DFT results

[rVV10] layered CoLiO2: average volume per atom = 8.3 A^3/atom; vs experiment: volume 8.04 Å³/atom (298 K, diffraction)